Simulation summary

formula	symmetry	system	method	remark	result	experiment
TiTa6W	Pm-3	-	rMS-RPBEl	-	N(E) within ~0.4 eV of EF 1.005 states/eV per atom	-
CdCoO2	P4/mmm	-	HSE06	doubtful	theoretical band gap Eg 1.21 eV	-
ilmenite-type magnesium metagermanate	-	point defect Pt_Mg, 1/8 substitution	DD-RSH-CAM	-	theoretical widest gap in the density of states around EF 5.018 eV; theoretical energy gap between occupied and unoccupied states 5.018 eV; total spin magnetic moment of the cell 2 Bohr magnetons; largest on-site spin moment 1.487 Bohr magnetons	undoped MgGeO3 (Pbca): optical gap 5.68 eV (polycrystal, 295 K, diffuse reflectance)
GaIrY	No. 62	point defect Sc_Y, 1/8 substitution	HSE06	-	N(E) within ~0.4 eV of EF 0.456 states/eV per atom	-
ScAu2Al	Fm-3m	neutral Al vacancy, 32-atom cell	r2SCAN	-	N(E) within ~0.4 eV of EF 0.424 states/eV per atom	-
Ni3PdRu2GeSi2	No. 38	-	PBEsol	-	volume 12.2 Å³/atom	-
K2NiF4-type dicalcium silicate	-	(1 0 0)-oriented surface, 8.9 Å thick	PBEsol+D3(BJ)	doubtful: it includes the strain energy of another functional's geometry	surface energy 1.76 J/m^2	-
cadmium metastannate	No. 11	(0 1 0)-oriented surface, 8.1 Å thick	LDA	-	EA 5.25 eV	-
CdZn4Se4Te	I-4m2	(100) surface, 4.1 Å film	PBEsol	-	ionization potential 5.43 eV	-
NiMnCa3O6	No. 167	-	PBEsol+U	not the ground state	largest on-site spin moment 2.833 Bohr magnetons	ordered moment 2.2 μB (for Mn, neutron powder diffraction)
Hf3PtCu2Zn3	P-62m	-	PBEsol	-	N(E) within ~0.4 eV of EF 0.703 states/eV per atom	-
CrSrBaO4	No. 11	(1 0 0)-oriented surface, 11.1 Å thick	PBEsol	-	EA 2.50 eV	-
Al3AuCa3Ge2	No. 157	point defect Va_Ca⁰, 27-atom host supercell, chemical potentials taken from the elemental phases	r2SCAN	-	formation energy E_f 2.87 eV	-
TlRuF6	No. 166	(11-20)-oriented surface, 7.7 Å thick	optPBE-vdW	-	ionization potential 8.03 eV	-
Sn3TiS6Se2	No. 164	point defect Va_Sn⁰ (next to 3 S and 3 Se), 36-atom host supercell, chemical potentials taken from the elemental phases	HSE06+D3(BJ)	doubtful: it includes the strain energy of another functional's geometry	formation energy E_f 2.21 eV	-
SnTiS4	No. 74	(1 1 0)-oriented surface, 10.0 Å thick	HSE06	-	ionization potential 6.83 eV	-
Ti2FeSi2	No. 12	(0 1 0)-oriented surface, 5.6 Å thick	r2SCAN+rVV10	-	electron work function 4.42 eV	-
PdNi5Te8	F-43m	-	MACE-MPA-0 (machine-learned potential)	-	volume 22.6 Å³/atom	-
ordered Hg0.25Zn0.75S	No. 156	-	HSE06	-	E_form -0.77 eV/atom	-
orthorhombic vanadium pentoxide	No. 59	point defect Br_O (1-fold site), 1/20 substitution	vdW-DF	doubtful: it includes the strain energy of another functional's geometry	substitutional energy 2.05 eV	-
BiSbAs2Se2	No. 12	-	r2SCAN0	doubtful: it includes the strain energy of another functional's geometry	E_mix (ref. BiAsSe and SbAsSe, both C2/m) 1.860 meV atom⁻¹	-
AlPt5Mg4	No. 123	point defect Mg_Pt⁰ (site 1 of 3), 40-site supercell	r2SCAN	-	N(E) within ~0.4 eV of EF 0.234 states/eV per atom	-
silicon monotelluride	No. 164	free-standing 2D crystal, 1L	r2SCAN+rVV10	-	theoretical band gap Eg 0.00 eV	bulk SiTe (amorphous): optical gap 1.24 eV (mobility edge to mobility edge transition, pump-probe reflectivity)
TiMg7H16	No. 225	point defect Va_Mg⁰ (site 2 of 2), 24-site supercell	PBEsol	-	N(E) within ~0.4 eV of EF 0.185 states/eV per atom; total spin magnetic moment of the cell 0.887 Bohr magnetons; largest on-site spin moment 0.425 Bohr magnetons	-